Q: What does r2SCAN give for TaV3Pt4Al4 (P-43m)?
A: The volume is 17.1 Å³/atom.

Task: estimate the LDA result for LiIrSe2 (P-3m1).
Answer: calculated smallest direct gap 0.764 eV

Task: estimate the evGW0@r2SCAN result for ordered Zr0.5Ti0.25Hf0.25O2 (No. 21) (in the unit cell of Zr2TiGeO8).
Answer: calculated smallest direct gap 5.591 eV

Q: What does Tersoff (force field) give for SiC (No. 24) ((001)-plane biaxial strain: +0.5%) (remark: doubtful: it relaxed to a cell whose proportions differ from the given one's by over 8%)?
A: The volume is 11.2 Å³/atom.
When unstrained SiC (R3m) is measured, the volume is 10.33 Å³/atom (diffraction).

Task: estimate the LDA result for IF3 (No. 36) (external pressure of 4 GPa) (remark: doubtful: it relaxed to a cell whose proportions differ from the given one's by over 8%; without LO-TO splitting).
Answer: highest zone-center phonon 558 cm-1

Q: What does r2SCAN+D3(BJ) give for ordered In0.75Ga0.25Se (No. 160) (-0.8% [11-20] uniaxial strain)?
A: The calculated smallest direct gap is 0.850 eV.

Task: estimate the PET-MAD-S 1.6 (machine-learned potential) result for PbLaSbO6 (No. 149) ((11-20)-plane biaxial strain: -1%).
Answer: volume 14.8 Å³/atom

Q: What does PBEsol give for Ta2Zr2GeSi (P4mm) (on the lattice of Ta2V2GeSi)?
A: The density of states within about 0.2 eV of the Fermi level is 0.495 states/eV per atom.

Q: What does PBEsol give for In2B2AsP3 (Pm)?
A: The shear modulus (Hill average) is 47.91 GPa, the Young's modulus (Hill average) is 122.2 GPa, the Poisson's ratio (Hill average) is 0.276, the Vickers hardness (empirical estimate) is 7.235 GPa, the longitudinal speed of sound in a polycrystal is 5.660 km/s and the transverse speed of sound in a polycrystal is 3.150 km/s.

Task: estimate the r2SCAN result for SrCuO2 (Cmcm) (+3.6% shear strain between [010] and [001]) (remark: without LO-TO splitting).
Answer: highest zone-center phonon 578 cm-1
Experimentally, unstrained SrCuO2 (Cmcm) has a highest zone-centre phonon of 580 cm⁻¹ (single crystal, polarized far-infrared reflectivity fit).

Q: What does r2SCAN give for B20 RuGe (P213) (+0.75% biaxial strain in the (111) plane)?
A: The lattice constant a is 4.871 Å, the density is 9.982 g/cm³, the mean distance to the nearest neighbour is 2.452 Å, the shortest distance from Ru to its first shell of neighbours is 2.440 Å, the longest distance from Ru to its first shell of neighbours is 2.995 Å and the strain normal to the (111) plane is -0.441 %.
In the lab, unstrained RuGe (P213) shows a = 4.847 Å (X-ray diffraction).

Q: What does PET-OMAD-S (machine-learned potential) give for SnInCu2Pd2 (No. 107) ((110)-plane biaxial strain: +1.6%)?
A: The energy relative to the unstrained cell is 5.069 meV/atom and the mean in-plane stress, positive in tension is 2.950 GPa.

Task: estimate the PBEsol result for Sc2GaAlN4 (P4/mmm) (at 3 GPa).
Answer: lowest optical phonon at the zone centre (negative if imaginary) 125.1 cm⁻¹

Task: estimate the PBEsol result for LiZr2S4 (No. 10).
Answer: density of states within about 0.2 eV of the Fermi level 0.322 states/eV per atom

Task: estimate the HSE06 result for Mg2Ca2AsTe2Cl (No. 44).
Answer: volume 27.3 Å³/atom

Q: What does HSE06 give for Sb3Ga2N4As (No. 160)?
A: The calculated band gap is 0.00 eV.

Task: estimate the LDA (VWN) result for Pd3Zn (Pm-3m) (-0.75% biaxial strain in the (001) plane).
Answer: density of states within about 0.2 eV of the Fermi level 1.044 states/eV per atom and mean Fermi velocity 3.544 10⁵ m/s

Task: estimate the PBEsol result for BiLaNa2S4 (No. 10).
Answer: formation energy -1.33 eV/atom

Q: What does TPSSh give for ordered KLiSe0.5Te0.5 (No. 99)?
A: The calculated smallest direct gap is 3.244 eV.

Q: What does PBEsol give for Al2NP (No. 8) (-1% [100] uniaxial strain) (remark: doubtful: the gap is so narrow that the bands may be crossed or inverted)?
A: The calculated band gap is 0.11 eV.

Task: estimate the PET-MAD-S 1.6 (machine-learned potential) result for RuMo (No. 59).
Answer: volume 14.6 Å³/atom

Q: What does PET-OMat-S (machine-learned potential) give for TaRuAs (F-43m) (remark: without LO-TO splitting)?
A: The highest zone-center phonon is 222 cm-1.

Task: estimate the PET-OMat-S (machine-learned potential) result for Al4B2N4AsP (No. 8).
Answer: volume 11.6 Å³/atom

Task: estimate the r2SCAN result for Hf2N2Se (No. 164).
Answer: volume 14.9 Å³/atom

Q: What does r2SCAN+D3(BJ) give for ordered Au3Ta0.5Nb0.5S4 (No. 115)?
A: The formation energy is -0.40 eV/atom.

Task: estimate the Stillinger-Weber (force field) result for ordered Cd0.5Zn0.5S0.25Te0.5Se0.25 (No. 6).
Answer: shear modulus (Hill average) 28.34 GPa, Young's modulus (Hill average) 73.71 GPa, highest zone-centre vibration of the computed cell 400.2 cm⁻¹, energy of mixing from Cd2Zn2STe3 and Cd2Zn2SSe3 in the Amm2 structure 17.05 meV/atom, Poisson's ratio (Hill average) 0.300 and longitudinal speed of sound in a polycrystal 4.252 km/s

Q: What does r2SCAN give for AlInNSb (No. 160)?
A: The density of states within about 0.2 eV of the Fermi level is 0.390 states/eV per atom.

Q: What does PBEsol give for ordered ZrTa0.5Nb0.5O4F (No. 3) ((001)-plane biaxial strain: +1.5%)?
A: The lowest optical phonon at the zone centre (negative if imaginary) is 98.36 cm⁻¹.

Q: What does r2SCAN give for InZn3AgS5 (No. 1) (external pressure of 2 GPa)?
A: The lattice constant a is 6.381 Å, the lattice constant b is 6.723 Å, the lattice constant c is 10.29 Å, the density is 4.606 g/cm³, the mean distance to the nearest neighbour is 2.339 Å and the shortest distance from In to its first shell of neighbours is 2.441 Å.

Q: What does r2SCAN give for ordered Mn3In0.5Ga0.5C (No. 225) (-1% [001] uniaxial strain)?
A: The calculated band gap is 0.00 eV.

Task: estimate the SG4 result for InScS2 (No. 160) ((0001)-plane biaxial strain: -1.2%).
Answer: energy relative to the unstrained cell 2.265 meV/atom and mean in-plane stress, positive in tension -1.362 GPa

Task: estimate the LDA result for Mg3HgSSe3 (Amm2).
Answer: transverse speed of sound in a polycrystal 1.762 km/s and elastic Debye temperature 202.1 K